First-principles data

HSE06 predicts that zirconium germanate (ZrGeO₄) in Cmmm has a calculated VBM–CBM gap of 2.95 eV.

PBEsol predicts that aluminum tantalate (AlTaO₄) in I4₁/amd has a mean atomic volume of 10.6 Å³/atom. As measured, AlTaO4 (C2/m) has a volume of 11.73 Å³/atom (diffraction).

PBEsol gives an isolated sheet of Ga4 In2 S3 Se3 (uniaxial strain ε_xx = +6%, x ∥ shortest lattice vector) (remark: doubtful) an electron affinity χ of 4.46 eV.

r2SCAN gives a sheet of Al2SeS (remark: without LO-TO splitting) a maximum zone-center phonon frequency (no LO-TO splitting) of 480 1/cm.

PBEsol predicts that an isolated sheet of Ge1 S1 Se1 (both in-plane lattice constants changed by +3%) (remark: without LO-TO splitting) has a maximum zone-center phonon frequency (no LO-TO splitting) of 356 1/cm.

LDA predicts that zinc-blende SiGe (biaxially strained by +2.4% in the (110) plane) (remark: without LO-TO splitting) has a maximum zone-center phonon frequency (no LO-TO splitting) of 407 1/cm. Experimentally, Si0.5Ge0.5 (diamond-type random alloy, Fd-3m) has a highest zone-centre phonon of 490 cm⁻¹ (film, 300 K, Raman scattering).

MACE-MPA-0 (machine-learned potential) predicts that A15 V3Pt in Pm-3n has a heat of formation of -0.43 eV per atom.

PBE predicts that Cr4 Si5 Tb2 in Ibam has a heat of formation of -0.37 eV per atom.

revPBE predicts that cubic gallium nitride (remark: doubtful: it includes the strain energy of another functional's geometry) has a total energy per atom referenced to the wurtzite (B4) structure of 5.52 meV per atom.

r2SCAN predicts that Cd5 S3 Se3 Zn1 in P3m1 has a c13 of 40.48 GPa, a c33 of 96.45 GPa, a c44 of 14.72 GPa, a Poisson's ratio (Hill) of 0.362, a longitudinal wave velocity of the polycrystalline aggregate of 3.981 km s⁻¹ and an isotropic aggregate V_S of 1.853 km s⁻¹.

PBE gives C1 N1 Nb1 V1 in P4/mmm (biaxially strained by +2.4% in the (001) plane) a mean atomic volume of 10.4 Å³/atom.

LDA predicts that simple cubic antimony has a mean atomic volume of 28.1 Å³/atom. When it is measured, the volume is 31.55 Å³/atom (diffraction).